With vdW-DF-cx, we obtain for CaPdF6 in Fm-3m (+3% biaxial strain in the (111) plane) a calculated band gap of 1.81 eV. With GGA-PBEsol, we obtain for PdPt5Cu2 in I4/mmm a formation energy of -0.07 eV/atom. Calculations on tetragonal silicon disulfide (-4.5% [001] uniaxial strain) with GLLB-SC yield a calculated band gap of 5.47 eV. Calculations on WNi3 in I4/mmm with GAM (remark: without LO-TO splitting) yield a highest zone-center phonon of 288 cm-1. With PBEsol+DMFT, we obtain for Fe5Ga in Cmmm (+1.6% isotropic strain within the (001) plane) a largest lasting moment of a d shell in the paramagnet of 2.273 μB and a largest instantaneous moment of a d shell of 2.590 μB. With mBEEF, we obtain for CaLuS2 in P63/mmc a formation energy of -2.08 eV/atom. With PET-MAD-S 1.6 (machine-learned potential), we obtain for SrLaCdIn in F-43m (remark: without LO-TO splitting) a highest zone-center phonon of 125 cm-1. Calculations on ScPdIn5 in P4/mmm with GGA-PBEsol (remark: without LO-TO splitting) yield a highest zone-center phonon of 189 cm-1. Calculations on zinc-blende CdSe in F-43m (-1.5% biaxial strain in the (111) plane) with WC yield an energy relative to the unstrained cell of 3.324 meV/atom and a mean in-plane stress, positive in tension of -1.260 GPa. With r²SCAN, we obtain for Cs2NaInI4 in P2/m (+3% isotropic strain within the (001) plane) (remark: without LO-TO splitting) a highest zone-center phonon of 100 cm-1. Calculations on SrPt3In2 in P6/mmm with HSE yield a density of states within about 0.2 eV of the Fermi level of 0.275 states/eV per atom, a shear modulus (Hill average) of 57.62 GPa, a Young's modulus (Hill average) of 148.2 GPa, an elastic constant C11 of 175.2 GPa, an elastic constant C12 of 58.79 GPa and an elastic constant C13 of 83.26 GPa. With GFN1-xTB (tight binding), we obtain for rutile ruthenium dioxide (+1.5% [100] uniaxial strain) a volume of 10.6 Å³/atom. In experiments on unstrained RuO2 (P42/mnm), the volume is 10.46 Å³/atom (diffraction). Calculations on HfTaIn4 in P4/mmm (biaxially strained by +2% in the (001) plane, cell otherwise fixed) with HISS+SOC yield a density of states within about 0.2 eV of the Fermi level of 0.425 states/eV per atom, an energy relative to the unstrained cell of 11.83 meV/atom and a mean in-plane stress, positive in tension of 3.795 GPa. With SCAN, we obtain for cotunnite-type magnesium hydride (remark: doubtful: it includes the strain energy of another functional's geometry) a formation energy of -0.19 eV/atom. Experimentally, MgH2 (P42/mnm) has a formation enthalpy of -76.15 kJ/mol (298 K). Calculations on HfSn2S5Se in Cm with MS1 (remark: doubtful) yield a hole mass (harmonic mean over directions) of 0.405 m_e. Calculations on InAl3P2Sb2 in Cm with PET-OMat-S (machine-learned potential) (remark: without LO-TO splitting) yield a highest zone-center phonon of 413 cm-1. Calculations on CsNO2 in Cm with r²SCAN (remark: doubtful) yield a hole mass (harmonic mean over directions) of 3.609 m_e. Calculations on Cs2LiInCl6 in P-3m1 (+0.75% [1-100] uniaxial strain) with PET-OMat-S (machine-learned potential) yield a volume of 31.1 Å³/atom. In the lab, unstrained Cs2LiInCl6 (R-3m) shows a volume of 28.02 Å³/atom (diffraction). Calculations on BeZn4SeTe4 in Imm2 with GGA-PBEsol yield a volume of 25.5 Å³/atom. With r²SCAN, we obtain for MgYZnGa in F-43m (at the lattice parameters of MgYAuGa) (remark: doubtful) a resistivity at 300 K of 17.7 μΩ cm. With r²SCAN, we obtain for Al2Ga2SbAs3 in Pmm2 (+0.75% isotropic strain within the (001) plane) (remark: without LO-TO splitting) a highest zone-center phonon of 372 cm-1. With GFN1-xTB (tight binding), we obtain for SnSiGe2 in R3m (biaxially strained by +3% in the (0001) plane, cell otherwise fixed) an energy relative to the unstrained cell of 19.21 meV/atom and a mean in-plane stress, positive in tension of 3.672 GPa. With G0W0+BSE, we obtain for BaCaTi2O6 in R3 a binding energy of the lowest direct exciton of 1.175 eV, an energy of the lowest bright exciton of 4.498 eV and a refractive index at 589 nm with excitons of 2.188. Calculations on Ti2S in P63/mmc with r²SCAN+SOC yield a formation energy of -1.11 eV/atom.